Computed values

AgAl₄Si (R3̄m) by DFT (PBEsol) → lowest optical phonon at the zone centre (negative if imaginary) 71.66 cm⁻¹, resistivity from phonons at 300 K (in the basal plane) 12.53 μΩ cm, resistivity from phonons at 300 K (along c) 35.12 μΩ cm, electron-phonon coupling constant λ 0.512, electrons' mean free path at 300 K 9.295 nm
distrontium cuprate (Sr₂CuO₃) (Immm) by PET-OMAD-S (machine-learned potential) (remark: without LO-TO splitting) → highest zone-center phonon frequency 524 cm⁻¹
Au₂IK₃ (P4/mmm) by SevenNet-0 (machine-learned potential) → bulk modulus 15 GPa
HgKLiTe (F4̄3m) by MS-B86bl → volume 31.1 Å³ per atom
Ni5PdB6 (Cm) by PET-OMat-S (machine-learned potential) → lowest optical phonon at the zone centre (negative if imaginary) 130.3 cm⁻¹
CuGeSc (P6̄2m) by r2SCAN meta-GGA (remark: doubtful) → resistivity from phonons at 300 K (in the basal plane) 62.09 μΩ cm, resistivity from phonons at 300 K (along c) 22.47 μΩ cm, electron-phonon coupling constant λ 0.109, electrons' mean free path at 300 K 14.72 nm
As₄GaPSb₄ (R3m), lattice fixed to that of In₄GaPAs₄ by DFT (PBEsol) (remark: without LO-TO splitting) → highest zone-center phonon frequency 199 cm⁻¹
MgO₃Zn₂ (I4̄m2), under an applied pressure of 6 GPa by DD-RSH-CAM → calculated smallest direct gap 4.876 eV [observed: MgO3Zn2 (alloy, P63mc): band gap = 3.99 eV (film, optical transmission)]
AlIn2B2As5 (Cm) by evGW0@PBEsol → calculated band gap 0.81 eV
CsI₆Rb₂Y (R3) by DFT (PBEsol) → shear modulus (Hill average) 2.66 GPa, Young's modulus (Hill average) 7.28 GPa, elastic constant C11 15.31 GPa, elastic constant C12 10.59 GPa, elastic constant C13 7.52 GPa
CdZnGa6 (P4/mmm) by PET-OMat-S (machine-learned potential) → formation energy 0.04 eV per atom
AsIn₅NP₃ (Imm2), under uniaxial strain of -3% in the [100] direction, other dimensions fixed by HSE06 hybrid DFT → calculated smallest direct gap 0.465 eV
Ba₃S₂Te (P3̄m1) by DFT (PBEsol) → volume 34.9 Å³ per atom
AlCuNi (Imm2) by r2SCAN meta-GGA → electron-phonon coupling constant λ 0.383, electrons' mean free path at 300 K 12.00 nm
Al₄Sb₅Sc (I4̄) by DFT (PBEsol) (remark: doubtful) → mean electron effective mass 0.63 electron masses
Ag₂GaSnSr (Imm2) by r2SCAN meta-GGA → density of states within about 0.2 eV of the Fermi level 0.451 states/eV per atom, shear modulus (Hill average) 22.65 GPa, Young's modulus (Hill average) 60.19 GPa, Poisson's ratio (Hill average) 0.329, longitudinal speed of sound in a polycrystal 3.573 km/s, transverse speed of sound in a polycrystal 1.806 km/s